Relaxed structures from a DFT study of Bi on Al's site in AlSb (F-43m)

They can include metastable forms and reference structures, such as a clean host or a free molecule. Learned potentials proposed many of the starting structures, and made any amorphous part.

A periodic cell (Al26BiSb27, charge +2), relaxed in r2SCAN+rVV10:
54
Lattice="9.2372 0 -9.2372 0 9.2372 -9.2372 9.2372 9.2372 0" pbc="T T T"
Sb 13.887 13.892 -16.903
Sb 16.843 16.814 -16.844
Sb 10.994 10.959 -16.711
Sb 16.913 13.889 -13.876
Sb 13.856 16.934 -13.855
Sb 10.779 7.69 -13.817
Sb 7.706 10.759 -13.844
Sb 13.861 10.832 -13.847
Sb 10.806 13.891 -13.828
Al 6.163 6.181 -12.311
Al 9.239 9.236 -12.296
Al 12.296 12.316 -12.288
Sb 16.732 10.934 -10.986
Sb 10.858 16.811 -10.877
Sb 10.761 4.622 -10.76
Sb 7.698 7.703 -10.773
Sb 13.817 7.684 -10.782
Sb 4.622 10.759 -10.766
Sb 10.773 10.773 -10.769
Sb 7.686 13.809 -10.786
Sb 13.835 13.89 -10.799
Bi 9.251 0.123 -9.224
Al 6.099 3.131 -9.203
Al 3.101 6.124 -9.172
Al 9.237 6.18 -9.236
Al 6.174 9.236 -9.235
Al 12.303 9.234 -9.238
Al 9.238 12.302 -9.235
Sb 7.711 4.623 -7.715
Sb 4.649 7.691 -7.698
Sb 10.777 7.703 -7.698
Sb 7.702 10.773 -7.702
Sb 13.851 10.76 -7.709
Sb 10.787 13.815 -7.69
Al 6.147 6.114 -6.162
Al 12.314 6.182 -6.161
Al 9.236 9.234 -6.175
Al 6.185 12.314 -6.175
Al 6.134 0.026 -6.131
Al 9.192 3.139 -6.088
Al 0.074 6.123 -6.132
Al 3.15 9.148 -6.083
Al 12.33 12.287 -6.149
Sb 7.689 7.684 -4.664
Sb 4.616 4.594 -4.62
Sb 10.768 10.759 -4.63
Al 3.102 0.024 -3.105
Al 6.141 3.05 -3.091
Al 0.042 3.13 -3.141
Al 3.079 6.114 -3.083
Al 9.153 6.122 -3.106
Al 6.095 9.139 -3.144
Al 6.135 6.123 -0.075
Al 3.147 3.14 -0.035

A periodic cell (Al26BiSb27), relaxed in r2SCAN+rVV10:
54
Lattice="9.2372 0 -9.2372 0 9.2372 -9.2372 9.2372 9.2372 0" pbc="T T T"
Al 15.361 15.37 -18.452
Sb 13.834 13.826 -16.938
Sb 10.866 10.895 -16.846
Sb 16.706 16.791 -16.684
Al 9.23 6.129 -15.351
Al 15.39 12.308 -15.391
Al 12.312 15.378 -15.398
Sb 13.848 10.756 -13.863
Sb 10.77 13.824 -13.879
Sb 13.856 16.906 -13.856
Sb 10.765 7.701 -13.849
Sb 7.686 10.79 -13.837
Sb 16.935 13.834 -13.842
Al 12.327 6.175 -12.316
Al 9.232 9.244 -12.309
Al 12.319 12.308 -12.323
Al 9.261 15.371 -12.347
Al 15.401 15.383 -12.312
Sb 11.032 16.791 -11.001
Sb 16.811 10.952 -10.897
Sb 10.782 4.647 -10.78
Sb 7.693 7.7 -10.78
Sb 13.863 7.704 -10.759
Sb 4.64 10.791 -10.785
Sb 10.777 10.784 -10.774
Sb 13.87 13.834 -10.78
Sb 7.715 13.894 -10.758
Bi 9.205 18.357 -9.27
Al 6.135 3.108 -9.203
Al 3.127 6.127 -9.244
Al 9.238 6.174 -9.236
Al 6.165 9.243 -9.238
Al 12.313 9.243 -9.231
Al 9.24 12.322 -9.233
Sb 7.692 4.647 -7.694
Sb 4.626 7.699 -7.706
Sb 10.783 7.7 -7.691
Sb 7.7 10.783 -7.695
Sb 13.841 10.791 -7.686
Sb 10.768 13.889 -7.708
Al 3.067 3.106 -6.166
Al 9.199 3.089 -6.151
Al 3.081 9.212 -6.155
Al 9.244 9.242 -6.159
Al 6.09 0.033 -6.086
Al 6.159 6.173 -6.145
Sb 4.62 4.628 -4.616
Sb 7.716 7.704 -4.609
Sb 10.789 10.787 -4.628
Al 3.154 0.033 -3.144
Al 0.035 3.107 -3.098
Al 6.175 3.113 -3.062
Al 6.149 9.225 -3.087
Al 3.088 3.091 -0.035

A periodic cell (Al26BiSb27, charge +1, atomic moments summing to 0.4 μB), relaxed in r2SCAN+rVV10:
54
Lattice="9.2372 0 -9.2372 0 9.2372 -9.2372 9.2372 9.2372 0" pbc="T T T"
Sb 13.868 13.873 -16.92
Sb 10.957 10.959 -16.753
Sb 16.796 16.81 -16.788
Sb 13.858 10.789 -13.854
Sb 16.925 13.869 -13.863
Sb 13.856 16.927 -13.853
Sb 10.776 7.69 -13.833
Sb 7.703 10.767 -13.842
Sb 10.789 13.871 -13.843
Al 6.164 6.167 -12.311
Al 9.241 9.234 -12.301
Al 6.155 12.303 -12.317
Al 12.311 12.313 -12.308
Sb 16.76 10.955 -10.952
Sb 10.918 16.809 -10.918
Sb 10.771 4.629 -10.769
Sb 7.698 7.7 -10.775
Sb 13.836 7.688 -10.775
Sb 4.628 10.767 -10.77
Sb 10.778 10.779 -10.776
Sb 7.696 13.839 -10.776
Sb 13.847 13.871 -10.789
Bi 9.241 0.059 -9.233
Al 6.109 3.124 -9.206
Al 3.103 6.128 -9.203
Al 9.238 6.172 -9.236
Al 6.17 9.234 -9.233
Al 12.305 9.233 -9.24
Al 9.237 12.305 -9.237
Sb 7.702 4.629 -7.705
Sb 4.637 7.69 -7.7
Sb 10.777 7.699 -7.697
Sb 7.697 10.778 -7.697
Sb 13.848 10.766 -7.704
Sb 10.776 13.84 -7.699
Al 6.149 6.132 -6.156
Al 12.313 6.168 -6.159
Al 9.232 9.232 -6.17
Al 6.166 12.313 -6.162
Al 12.316 12.301 -6.16
Al 6.12 0.024 -6.117
Al 9.199 3.126 -6.106
Al 0.039 6.128 -6.131
Al 3.12 9.178 -6.115
Sb 4.616 4.598 -4.62
Sb 7.694 7.688 -4.642
Sb 10.77 10.765 -4.63
Al 3.117 0.024 -3.117
Al 0.036 3.123 -3.127
Al 3.084 6.133 -3.083
Al 9.196 6.13 -3.102
Al 6.12 9.177 -3.117
Al 3.131 3.126 -0.032
Al 6.137 6.131 -0.035

A periodic cell (Al26BiSb27, charge -2), relaxed in r2SCAN+rVV10:
54
Lattice="9.2372 0 -9.2372 0 9.2372 -9.2372 9.2372 9.2372 0" pbc="T T T"
Sb 13.815 13.841 -16.952
Sb 10.891 10.965 -16.829
Sb 16.605 16.785 -16.62
Al 15.353 12.323 -15.366
Al 9.182 6.164 -15.34
Sb 10.742 13.824 -13.902
Sb 13.819 16.97 -13.889
Sb 10.739 7.723 -13.838
Sb 13.858 10.713 -13.85
Sb 7.665 10.828 -13.839
Sb 16.924 13.805 -13.795
Al 12.341 12.327 -12.353
Al 12.298 6.218 -12.305
Al 9.222 9.274 -12.306
Al 15.352 15.392 -12.341
Al 15.503 9.371 -12.201
Al 18.347 12.241 -12.196
Sb 11.148 16.727 -11.167
Sb 10.746 4.648 -10.824
Sb 7.675 7.712 -10.8
Sb 13.862 7.759 -10.783
Sb 4.637 10.834 -10.797
Sb 10.768 10.829 -10.781
Sb 13.903 13.804 -10.765
Sb 7.709 13.959 -10.757
Sb 17.192 10.576 -10.512
Al 15.507 12.235 -9.364
Al 12.292 3.128 -9.297
Al 3.123 6.173 -9.264
Al 9.225 6.173 -9.246
Al 15.328 6.185 -9.214
Al 6.171 9.27 -9.249
Al 12.314 9.282 -9.231
Al 9.24 12.372 -9.23
Bi 0.64 8.436 -8.671
Sb 7.65 4.641 -7.73
Sb 4.65 7.718 -7.725
Sb 10.759 7.733 -7.71
Sb 7.69 10.829 -7.701
Sb 13.844 10.875 -7.732
Sb 10.752 13.954 -7.71
Al 9.168 3.108 -6.193
Al 6.181 6.21 -6.172
Al 12.285 6.163 -6.175
Al 3.031 9.201 -6.21
Al 9.239 9.28 -6.154
Al 12.277 12.386 -6.197
Al 6.051 0.109 -6.12
Sb 4.602 4.685 -4.635
Sb 7.688 7.761 -4.603
Sb 10.735 10.882 -4.629
Al 3.122 0.128 -3.189
Al 6.165 3.176 -3.07
Al 9.247 6.174 -3.15

A periodic cell (Al26BiSb27, charge -1, atomic moments summing to 0.5 μB), relaxed in r2SCAN+rVV10 with forces of up to 0.12 eV/Å left:
54
Lattice="9.2372 0 -9.2372 0 9.2372 -9.2372 9.2372 9.2372 0" pbc="T T T"
Sb 13.828 13.842 -16.944
Sb 10.937 11.003 -16.782
Sb 16.609 16.797 -16.672
Al 12.357 9.285 -15.354
Al 15.378 12.331 -15.374
Al 18.395 15.386 -15.33
Sb 10.741 7.746 -13.875
Sb 7.656 10.819 -13.854
Sb 10.757 13.831 -13.884
Sb 13.825 16.941 -13.888
Sb 13.924 10.765 -13.784
Sb 16.935 13.794 -13.777
Al 12.288 6.219 -12.33
Al 9.211 9.274 -12.32
Al 12.331 12.328 -12.328
Al 15.37 15.393 -12.334
Al 15.52 9.323 -12.188
Al 18.398 12.221 -12.204
Sb 11.068 16.773 -11.126
Sb 10.747 4.653 -10.819
Sb 7.673 7.719 -10.797
Sb 13.846 7.745 -10.789
Sb 4.622 10.825 -10.813
Sb 10.758 10.815 -10.784
Sb 13.934 13.784 -10.77
Sb 7.695 13.936 -10.776
Sb 17.191 10.568 -10.521
Al 9.221 6.177 -9.251
Al 6.152 9.275 -9.258
Al 15.507 12.213 -9.309
Al 12.384 15.38 -9.306
Al 15.319 6.164 -9.238
Al 12.302 9.267 -9.239
Al 9.224 12.363 -9.246
Bi 0.653 8.505 -8.618
Sb 7.656 4.649 -7.726
Sb 4.602 7.742 -7.729
Sb 10.758 7.721 -7.712
Sb 7.686 10.818 -7.709
Sb 13.814 10.861 -7.726
Sb 10.732 13.965 -7.738
Al 9.169 3.125 -6.167
Al 3.031 3.175 -6.204
Al 6.148 6.215 -6.184
Al 12.284 6.157 -6.181
Al 9.233 9.268 -6.168
Al 6.034 0.096 -6.119
Sb 10.744 10.864 -4.655
Sb 4.595 4.686 -4.641
Sb 7.684 7.745 -4.624
Al 3.124 0.105 -3.205
Al 9.23 6.16 -3.155
Al 6.151 3.161 -3.087
Al 3.076 3.139 -0.065

A periodic cell (Al26BiSb27, charge -2), relaxed in r2SCAN+rVV10:
54
Lattice="9.2372 0 -9.2372 0 9.2372 -9.2372 9.2372 9.2372 0" pbc="T T T"
Al 15.365 15.402 -18.405
Sb 10.841 10.698 -16.96
Sb 13.819 13.82 -16.926
Sb 16.849 16.86 -16.774
Al 12.271 15.359 -15.38
Al 12.388 9.276 -15.331
Al 15.373 12.325 -15.343
Al 18.401 15.351 -15.282
Sb 10.71 13.711 -13.961
Sb 13.871 16.961 -13.956
Sb 10.776 7.716 -13.856
Sb 7.676 10.782 -13.85
Sb 13.888 10.796 -13.746
Sb 16.86 13.846 -13.736
Al 12.322 6.203 -12.291
Al 9.227 9.242 -12.309
Al 12.324 12.378 -12.265
Al 15.254 15.401 -12.264
Al 15.495 9.352 -12.163
Al 18.35 12.289 -12.194
Sb 11.535 16.393 -11.58
Sb 10.764 4.639 -10.782
Sb 7.665 7.696 -10.785
Sb 4.637 10.821 -10.805
Sb 10.761 10.789 -10.759
Sb 13.872 7.733 -10.737
Sb 7.735 13.936 -10.737
Sb 13.784 13.898 -10.607
Sb 17.131 10.655 -10.524
Al 15.414 12.26 -9.363
Al 9.204 6.15 -9.225
Al 6.145 9.248 -9.24
Al 12.301 9.25 -9.2
Al 9.235 12.331 -9.203
Bi 9.948 17.512 -9.209
Al 2.897 6.351 -9.086
Sb 7.659 4.582 -7.716
Sb 10.745 7.698 -7.682
Sb 7.669 10.798 -7.687
Sb 13.847 10.829 -7.707
Sb 4.668 7.719 -7.642
Sb 10.727 13.866 -7.623
Al 9.201 2.958 -6.276
Al 15.382 9.28 -6.199
Al 3.071 3.106 -6.149
Al 6.215 6.167 -6.134
Al 9.223 9.256 -6.138
Sb 4.624 4.655 -4.604
Sb 7.687 7.753 -4.561
Sb 10.692 10.896 -4.628
Al 3.129 0.164 -3.258
Al 9.266 6.143 -3.171
Al 6.202 3.148 -3.06
Al 3.054 3.07 -0.018

A periodic cell (Al26BiSb27, charge -2), relaxed in r2SCAN+rVV10 with forces of up to 0.11 eV/Å left:
54
Lattice="9.2372 0 -9.2372 0 9.2372 -9.2372 9.2372 9.2372 0" pbc="T T T"
Al 12.272 12.202 -18.353
Al 15.311 15.346 -18.409
Sb 10.615 10.579 -17.102
Sb 13.848 13.746 -16.873
Sb 16.777 16.901 -16.866
Al 9.247 6.25 -15.451
Al 12.273 9.336 -15.445
Al 9.367 12.21 -15.444
Al 12.361 15.351 -15.358
Al 6.154 9.259 -15.316
Al 15.411 12.255 -15.29
Sb 10.796 7.729 -13.869
Sb 10.846 13.756 -13.861
Sb 17.009 13.924 -13.923
Sb 13.916 10.602 -13.797
Sb 7.736 10.81 -13.824
Sb 13.899 16.911 -13.811
Al 9.316 15.36 -12.392
Al 9.343 3.209 -12.33
Al 6.204 6.106 -12.281
Al 12.296 6.17 -12.302
Al 9.258 9.232 -12.296
Al 3.163 9.261 -12.314
Al 12.423 12.256 -12.305
Al 6.206 12.367 -12.283
Sb 16.339 11.575 -11.38
Sb 10.846 16.918 -10.913
Sb 10.791 10.796 -10.753
Sb 7.723 13.949 -10.758
Sb 10.864 4.614 -10.709
Sb 7.734 7.679 -10.748
Sb 13.794 7.661 -10.729
Sb 4.666 10.815 -10.746
Sb 13.8 13.927 -10.715
Al 9.279 6.14 -9.201
Al 3.043 6.254 -9.234
Al 6.191 9.236 -9.221
Al 12.323 9.246 -9.205
Al 9.247 12.364 -9.236
Al 6.149 3.207 -9.14
Sb 4.623 7.733 -7.678
Sb 10.827 7.688 -7.656
Sb 7.732 10.801 -7.686
Sb 13.879 10.796 -7.66
Sb 10.793 13.911 -7.696
Sb 7.769 4.614 -7.616
Al 6.189 6.177 -6.175
Al 9.283 9.253 -6.158
Al 3.1 3.116 -6.145
Sb 7.762 7.674 -4.679
Sb 4.645 4.658 -4.602
Sb 10.826 10.798 -4.597
Al 6.332 9.074 -2.906
Bi 8.37 9.12 -0.834

A periodic cell (Al26BiSb27, charge -2, atomic moments summing to 1 μB), relaxed in r2SCAN+rVV10 with forces of up to 0.15 eV/Å left:
54
Lattice="9.2372 0 -9.2372 0 9.2372 -9.2372 9.2372 9.2372 0" pbc="T T T"
Al 12.233 12.27 -18.397
Al 15.343 15.411 -18.342
Sb 10.633 10.615 -17.08
Sb 13.793 13.814 -16.887
Sb 16.798 16.955 -16.77
Al 9.274 12.217 -15.461
Al 12.257 9.313 -15.415
Al 9.134 6.18 -15.313
Al 15.369 12.314 -15.338
Al 12.289 15.375 -15.326
Sb 10.695 13.782 -13.879
Sb 13.934 16.957 -13.919
Sb 10.752 7.73 -13.838
Sb 7.686 10.844 -13.809
Sb 13.838 10.76 -13.808
Sb 16.917 13.818 -13.765
Al 12.306 6.213 -12.277
Al 9.211 9.261 -12.291
Al 12.318 12.347 -12.292
Al 15.344 15.377 -12.273
Al 9.193 3.034 -12.211
Al 15.447 9.312 -12.231
Al 9.266 15.445 -12.248
Sb 11.672 16.394 -11.618
Sb 10.779 4.631 -10.752
Sb 7.68 7.699 -10.757
Sb 13.871 7.726 -10.726
Sb 10.761 10.797 -10.743
Sb 4.65 10.869 -10.729
Sb 13.914 13.777 -10.675
Sb 7.695 13.942 -10.697
Sb 17.114 10.617 -10.613
Bi 9.62 17.308 -9.625
Al 15.492 12.211 -9.259
Al 9.218 6.148 -9.206
Al 3.073 6.199 -9.232
Al 6.15 9.253 -9.22
Al 12.31 9.255 -9.198
Al 9.228 12.347 -9.203
Sb 7.688 4.597 -7.667
Sb 4.604 7.733 -7.668
Sb 10.772 7.695 -7.667
Sb 7.693 10.796 -7.665
Sb 13.823 10.847 -7.679
Sb 10.719 13.958 -7.68
Al 3.046 3.179 -6.169
Al 6.14 0.107 -6.133
Al 6.178 6.189 -6.141
Al 9.247 9.248 -6.126
Sb 4.614 4.675 -4.591
Sb 7.709 7.729 -4.567
Sb 10.759 10.867 -4.63
Al 3.242 0.202 -3.213
Al 6.184 3.173 -3.023

A periodic cell (Al63BiSb64, charge -1, atomic moments summing to 0.5 μB), relaxed in r2SCAN+rVV10:
128
Lattice="-12.3163 0 12.3163 0 12.3163 12.3163 -12.3163 12.3163 0" pbc="T T T"
Bi -11.819 11.786 0.496
Al -3.171 0.038 3.14
Al -0.034 3.149 3.127
Sb -4.629 4.626 4.612
Sb -7.706 7.715 4.606
Sb -10.794 10.796 4.595
Sb -13.867 13.861 4.622
Al -6.165 6.171 6.148
Al -9.254 9.256 6.139
Al -3.091 3.085 6.154
Al -12.326 12.311 6.159
Al -6.101 12.293 6.212
Al -9.218 15.374 6.167
Al -12.304 18.454 6.165
Sb -7.698 4.625 7.684
Sb -10.77 7.699 7.686
Sb -4.621 7.706 7.692
Sb -13.863 10.768 7.695
Sb -7.707 10.768 7.704
Sb -16.942 13.859 7.687
Sb -10.785 13.851 7.7
Sb -13.869 16.936 7.697
Al -9.174 0.039 9.145
Al -6.158 3.084 9.224
Al -9.238 6.162 9.229
Al -3.08 6.168 9.235
Al -12.318 9.226 9.231
Al -6.165 9.234 9.242
Al -15.404 12.314 9.224
Al -9.241 12.314 9.244
Al -12.324 15.397 9.233
Al -6.135 15.375 9.246
Al -9.217 18.465 9.247
Sb -10.784 4.62 10.751
Sb -13.854 7.683 10.772
Sb -7.688 7.679 10.786
Sb -16.934 10.771 10.767
Sb -10.774 10.76 10.778
Sb -4.622 10.786 10.76
Sb -13.86 13.848 10.768
Sb -7.695 13.848 10.785
Sb -20.006 13.862 10.765
Sb -16.933 16.934 10.762
Sb -10.784 16.937 10.774
Sb -13.856 20.028 10.774
Al -9.185 3.151 12.28
Al -12.315 6.141 12.317
Al -15.394 9.228 12.307
Al -9.231 9.219 12.319
Al -3.158 9.186 12.294
Al -18.471 12.311 12.308
Al -12.32 12.303 12.309
Al -6.155 12.303 12.326
Al -15.396 15.395 12.307
Al -9.242 15.393 12.313
Al -6.109 18.411 12.318
Al -18.465 18.453 12.328
Al -12.314 18.484 12.316
Sb -13.88 4.619 13.847
Sb -16.941 7.699 13.85
Sb -20.037 10.795 13.837
Sb -16.928 13.85 13.848
Sb -10.778 13.842 13.85
Sb -4.63 13.875 13.845
Sb -13.854 16.934 13.846
Sb -10.795 20.06 13.836
Sb -10.772 7.679 13.856
Sb -13.851 10.761 13.856
Sb -7.695 10.76 13.861
Sb -19.98 16.939 13.87
Sb -7.712 16.939 13.861
Sb -16.952 19.97 13.865
Sb -22.878 14.154 14.066
Sb -14.187 22.877 14.103
Al -15.402 6.165 15.389
Al -12.311 9.219 15.397
Al -18.489 9.252 15.37
Al -15.386 12.312 15.393
Al -9.235 12.306 15.396
Al -21.519 12.352 15.427
Al -18.462 15.374 15.413
Al -12.312 15.393 15.388
Al -6.172 15.396 15.392
Al -21.547 18.459 15.4
Al -15.381 18.464 15.412
Al -9.256 18.505 15.373
Al -18.468 21.538 15.399
Al -12.358 21.527 15.431
Sb -13.845 7.68 16.941
Sb -16.93 10.764 16.923
Sb -10.77 10.761 16.935
Sb -13.843 13.85 16.934
Sb -7.691 13.84 16.937
Sb -16.919 16.917 16.946
Sb -10.767 16.939 16.919
Sb -20.008 19.999 16.94
Sb -19.949 13.831 16.997
Sb -23.08 16.939 16.966
Sb -13.835 19.95 16.995
Sb -16.952 23.074 16.965
Al -15.387 9.236 18.466
Al -12.303 12.306 18.475
Al -15.381 15.378 18.494
Al -9.235 15.396 18.458
Al -12.308 18.413 18.521
Al -18.468 18.454 18.48
Al -21.548 21.54 18.479
Al -15.39 21.524 18.476
Al -18.47 24.609 18.477
Sb -13.868 10.79 20.009
Sb -10.783 13.876 20.002
Sb -20.002 16.915 20.027
Sb -23.082 19.972 19.994
Sb -16.927 19.991 20.021
Sb -19.983 23.076 19.996
Sb -16.879 13.828 20.064
Sb -13.831 16.875 20.063
Al -12.337 9.188 21.472
Al -15.303 12.358 21.644
Al -12.353 15.303 21.635
Al -15.388 18.439 21.556
Al -18.47 21.526 21.557
Sb -22.846 22.88 22.763
Sb -16.882 16.874 23.111
Sb -19.951 19.951 23.111
Sb -13.681 13.694 23.268
Al -15.313 15.304 24.593
Al -21.516 21.527 24.587

A periodic cell (Al63BiSb64, charge +2), relaxed in r2SCAN+rVV10:
128
Lattice="-12.3163 0 12.3163 0 12.3163 12.3163 -12.3163 12.3163 0" pbc="T T T"
Al -3.145 3.143 0.047
Al -6.168 6.162 0.014
Al -9.189 9.187 0.06
Al -3.131 0.053 3.132
Al -0.049 3.145 3.147
Al -9.225 6.133 3.091
Al -3.089 6.151 3.087
Al -12.256 9.189 3.129
Al -6.148 9.213 3.09
Al -9.174 12.258 3.146
Sb -4.62 4.605 4.619
Sb -7.696 7.682 4.622
Sb -13.85 13.853 4.645
Sb -10.77 10.772 4.652
Al -12.3 6.164 6.149
Al -3.095 9.214 6.141
Al -6.158 0.018 6.158
Al -3.09 3.079 6.17
Al -6.159 6.142 6.159
Al -0.018 6.165 6.168
Al -15.388 9.248 6.171
Al -9.224 9.213 6.175
Al -12.31 12.317 6.186
Al -6.16 12.296 6.158
Al -9.239 15.398 6.178
Sb -7.699 4.605 7.697
Sb -10.777 7.69 7.707
Sb -4.622 7.684 7.695
Sb -13.851 10.777 7.71
Sb -7.701 10.771 7.703
Sb -16.93 13.846 7.707
Sb -10.771 13.857 7.712
Sb -13.853 16.922 7.7
Al -9.185 0.052 9.185
Al -12.27 3.142 9.173
Al -6.151 3.079 9.23
Al -3.093 6.134 9.226
Al -15.395 6.18 9.235
Al -9.23 6.152 9.23
Al -18.463 9.248 9.243
Al -12.309 9.238 9.241
Al -6.171 9.214 9.226
Al -0.063 9.187 9.185
Al -15.391 12.314 9.246
Al -9.243 12.304 9.243
Al -3.144 12.258 9.17
Al -12.322 15.385 9.245
Al -6.178 15.396 9.237
Al -9.246 18.465 9.245
Sb -10.784 4.635 10.785
Sb -13.857 7.709 10.774
Sb -7.706 7.689 10.777
Sb -16.926 10.775 10.784
Sb -10.78 10.772 10.782
Sb -4.646 10.773 10.771
Sb -13.853 13.845 10.782
Sb -19.992 13.851 10.786
Sb -7.71 13.856 10.771
Sb -16.935 16.922 10.781
Sb -10.778 16.921 10.777
Sb -13.86 19.981 10.774
Bi -12.313 0.028 12.315
Al -9.172 3.143 12.273
Al -12.316 6.188 12.316
Al -6.148 6.165 12.302
Al -15.396 9.233 12.322
Al -9.24 9.235 12.31
Al -3.128 9.188 12.258
Al -18.448 12.317 12.324
Al -12.319 12.307 12.318
Al -6.185 12.315 12.308
Al -15.39 15.386 12.313
Al -9.244 15.385 12.32
Al -12.317 18.448 12.317
Sb -13.849 4.637 13.848
Sb -7.708 10.775 13.85
Sb -4.642 13.85 13.847
Sb -16.929 7.688 13.856
Sb -10.775 7.709 13.859
Sb -19.986 10.774 13.861
Sb -13.859 10.771 13.851
Sb -10.782 13.845 13.851
Sb -16.924 13.858 13.864
Sb -13.857 16.922 13.855
Sb -7.699 16.921 13.851
Sb -19.991 16.961 13.876
Sb -16.941 20.011 13.872
Sb -10.774 19.981 13.86
Sb -22.931 14.018 14.024
Sb -13.994 22.958 13.994
Al -9.236 6.18 15.397
Al -12.326 9.238 15.391
Al -6.17 9.248 15.39
Al -15.393 12.305 15.392
Al -9.245 12.313 15.387
Al -18.457 15.399 15.396
Al -12.313 15.386 15.388
Al -6.167 15.394 15.402
Al -15.386 18.467 15.389
Sb -13.857 7.69 16.925
Sb -16.936 10.77 16.928
Sb -10.783 10.775 16.922
Sb -7.705 13.845 16.926
Sb -13.862 13.857 16.921
Sb -16.934 16.949 16.935
Sb -10.781 16.921 16.933
Sb -20.011 20.025 16.939
Sb -13.87 20.012 16.943
Sb -16.948 23.082 16.949
Sb -19.997 13.878 16.954
Sb -23.074 16.961 16.959
Al -12.323 12.316 18.446
Al -9.244 9.248 18.462
Al -15.394 15.397 18.456
Al -9.229 15.394 18.464
Al -18.473 18.486 18.476
Sb -13.864 10.773 19.98
Sb -16.954 13.877 19.994
Sb -10.785 13.851 19.99
Sb -20.014 16.949 20.013
Sb -13.875 16.959 19.991
Sb -23.076 20.01 20.006
Sb -16.936 20.027 20.012
Sb -20 23.082 19.999
Sb -14.022 14.015 22.929
Sb -22.953 22.951 22.949
Sb -16.957 16.959 23.071
Sb -20.007 20.01 23.076

A periodic cell (Al63BiSb64), relaxed in r2SCAN+rVV10:
128
Lattice="-12.3163 0 12.3163 0 12.3163 12.3163 -12.3163 12.3163 0" pbc="T T T"
Al -3.12 3.118 0.02
Al -6.148 6.154 0.004
Al -3.143 0.016 3.138
Al -6.166 3.097 3.085
Al -0.027 3.108 3.108
Al -9.238 6.175 3.078
Al -12.318 9.188 3.133
Al -9.21 12.298 3.105
Sb -4.619 4.635 4.621
Sb -7.698 7.713 4.617
Sb -10.788 10.78 4.622
Sb -13.87 13.861 4.63
Al -0.003 6.144 6.147
Al -6.158 0.008 6.158
Al -9.23 3.097 6.152
Al -3.084 3.096 6.167
Al -12.312 6.154 6.167
Al -6.158 6.175 6.159
Al -9.241 9.246 6.16
Al -12.328 12.316 6.164
Al -6.16 12.3 6.156
Al -9.241 15.376 6.157
Sb -7.695 4.634 7.699
Sb -10.78 7.709 7.697
Sb -4.615 7.709 7.701
Sb -13.867 10.775 7.699
Sb -7.702 10.775 7.707
Sb -10.786 13.85 7.704
Sb -16.935 13.865 7.697
Sb -13.857 16.943 7.706
Al -9.175 0.016 9.176
Al -12.296 3.118 9.197
Al -6.149 3.095 9.233
Al -9.234 6.177 9.234
Al -3.075 6.172 9.242
Al -12.322 9.242 9.239
Al -6.157 9.242 9.244
Al -15.396 12.326 9.236
Al -9.244 12.313 9.244
Al -3.111 12.305 9.206
Al -12.315 15.402 9.241
Al -6.162 15.38 9.237
Al -9.232 18.46 9.232
Sb -10.773 4.633 10.77
Sb -13.861 7.694 10.768
Sb -7.694 7.703 10.783
Sb -16.932 10.774 10.765
Sb -10.782 10.775 10.786
Sb -4.62 10.78 10.787
Sb -19.999 13.86 10.766
Sb -13.854 13.863 10.778
Sb -7.705 13.852 10.784
Sb -16.926 16.943 10.777
Sb -10.776 16.94 10.782
Sb -13.85 20.026 10.783
Al -9.206 3.109 12.29
Al -6.169 6.144 12.313
Al -12.318 6.166 12.314
Al -21.498 9.188 12.314
Al -15.391 9.241 12.31
Al -9.236 9.238 12.322
Al -3.134 9.186 12.32
Al -18.465 12.316 12.307
Al -12.314 12.325 12.32
Al -6.165 12.316 12.325
Al -15.391 15.401 12.318
Al -9.236 15.402 12.321
Al -12.314 18.48 12.319
Bi -12.326 24.572 12.307
Sb -20.009 10.779 13.844
Sb -16.924 13.849 13.85
Sb -13.862 4.633 13.858
Sb -16.934 7.709 13.851
Sb -10.769 7.69 13.859
Sb -13.845 10.772 13.852
Sb -7.699 10.774 13.866
Sb -10.772 13.862 13.861
Sb -4.634 13.864 13.866
Sb -20 16.928 13.855
Sb -13.85 16.939 13.857
Sb -7.702 16.948 13.858
Sb -16.966 19.975 13.864
Sb -10.779 20.027 13.853
Sb -22.946 14.011 14.002
Sb -14.07 22.898 14.07
Al -15.398 6.177 15.399
Al -18.471 9.245 15.392
Al -12.306 9.235 15.395
Al -15.384 12.312 15.392
Al -9.233 12.323 15.4
Al -18.473 15.375 15.392
Al -12.311 15.402 15.398
Al -21.555 18.455 15.393
Al -15.4 18.46 15.4
Al -18.482 21.542 15.4
Sb -13.849 7.703 16.938
Sb -16.924 10.775 16.931
Sb -10.766 10.774 16.935
Sb -20.002 13.841 16.946
Sb -13.845 13.853 16.931
Sb -7.695 13.866 16.937
Sb -23.095 16.928 16.947
Sb -16.938 16.915 16.933
Sb -10.772 16.947 16.931
Sb -20.016 19.993 16.933
Sb -13.866 19.98 16.963
Sb -16.965 23.081 16.964
Al -15.388 9.242 18.477
Al -12.306 12.316 18.47
Al -15.396 15.38 18.471
Al -18.477 18.454 18.472
Al -21.549 21.542 18.468
Al -15.401 21.543 18.481
Sb -13.845 10.78 20.014
Sb -16.953 13.845 19.996
Sb -10.765 13.864 20.002
Sb -20.016 16.915 20.011
Sb -13.859 16.94 19.992
Sb -23.084 19.975 19.983
Sb -16.937 19.994 20.011
Sb -19.984 23.081 19.984
Al -12.312 9.187 21.5
Al -18.467 21.543 21.548
Al -15.396 18.461 21.552
Sb -14.015 14.03 22.933
Sb -22.876 22.899 22.879
Sb -16.956 16.94 23.089
Sb -19.984 19.979 23.083
